First-principles data

When TiNbAlC (P$\bar{3}$m1) (+0.75% biaxial strain in the (0001) plane) is calculated with GGA-PBEsol, the lattice strain perpendicular to the (0001) planes is -0.446 %.

We ran PW91 on Mn$_6$AuGaC$_2$ (P4/mmm) (+0.5% biaxial strain in the (100) plane) and found that its net spin moment is 1.49 μ_B/atom.

When half-Heusler NiMnSb (F$\bar{4}$3m) is calculated with GGA-PBEsol, the D(E) averaged from about 0.2 eV below to about 0.2 eV above E$_F$ is 0.242 states/eV per atom, the average Fermi velocity is 8.143 10⁵ m/s, the spin polarization near the Fermi level is 93.48 %, the maximum local spin moment is 3.614 μB, the polarization-averaged intraband plasma energy is 5.203 eV and the ρ × λ (directional average) is 15.44 10⁻¹⁶ Ω m². Measurements on it find an ordered moment of 3.85 μB (half-Heusler, for Mn, spin moment only, XMCD sum rules). Measurements on NiMnSb (F-43m) find a plasma energy of 4.46 eV (film, 300 K, IR reflectance).

When ordered NiGe$_{0.5}$Si$_{0.5}$ (Pmc2$_1$) (-2.4% biaxial strain in the (001) plane) is calculated with rev-vdW-DF2, the D(E) averaged from about 0.2 eV below to about 0.2 eV above E$_F$ is 0.281 states/eV per atom, the strain energy is 8.179 meV/atom and the mean in-plane normal stress in the tension-positive convention is -4.260 GPa.